tetragonal Zr8Sc2O19 (space group P-4m2); r2SCAN+rVV10; bulk modulus: 212 GPa
bcc iron; DFT-r2SCAN; bulk modulus: 177 GPa; vs lab value: bulk modulus = 168 GPa (bcc)
trigonal VNb5C3 (space group P31m); DFT-r2SCAN; bulk modulus: 230 GPa
hexachlorobenzene (C6Cl6); r2SCAN+rVV10; bulk modulus: 13 GPa; vs lab value: bulk modulus = 8.4 GPa (experimental value quoted from Vaidya and Kennedy 1971)
Na16Hg3Te8 (space group I4/mmm); r2SCAN+rVV10; bulk modulus: 23 GPa
rhombohedral Li3Ge (space group R-3m); DFT-r2SCAN; bulk modulus: 34 GPa
hexagonal Ga3Cu12Ni (space group P6_3/mmc); DFT-r2SCAN; bulk modulus: 157 GPa
NaBaPd (space group Pnma); DFT-r2SCAN; bulk modulus: 26 GPa
rhombohedral Pt6La4CaNaAs6 (space group R-3); DFT-r2SCAN; bulk modulus: 99 GPa
Ba2Sr4Al3Sb3O18 (space group P-3m1); DFT-r2SCAN; bulk modulus: 173 GPa
L10 HgPt; DFT-r2SCAN; bulk modulus: 164 GPa
tetragonal Ni2Ce7O16 (space group I4/mmm); r2SCAN+U; bulk modulus: 177 GPa
rhombohedral TlMoP3O12 (space group R-3); DFT-r2SCAN; bulk modulus: 48 GPa
trigonal ScBiTeO6 (space group P-31c); DFT-r2SCAN; bulk modulus: 139 GPa
La3ZnInS7 (space group P63); r2SCAN+rVV10; bulk modulus: 54 GPa
hexagonal In5IrTh3 (space group P-62m); DFT-r2SCAN; bulk modulus: 87 GPa
tetragonal ThTe4 (space group P4/nbm); r2SCAN+rVV10; bulk modulus: 30 GPa
trigonal Zr15Ge6C10 (space group P-3m1); DFT-r2SCAN; bulk modulus: 167 GPa
trigonal CuCaI (space group P-3m1); DFT-r2SCAN; bulk modulus: 16 GPa
orthorhombic tin sesquioxide (space group Pca2_1); r2SCAN+rVV10; bulk modulus: 49 GPa
monoclinic Hf5O2N5 (space group C2/m); DFT-r2SCAN; bulk modulus: 255 GPa
orthorhombic AlB4C6N2 (space group Amm2); DFT-r2SCAN; bulk modulus: 107 GPa
tetragonal Be2CaN2 (space group P4/mbm); DFT-r2SCAN; bulk modulus: 120 GPa
orthorhombic Hf3Lu2Si4 (space group Pnma); DFT-r2SCAN; bulk modulus: 125 GPa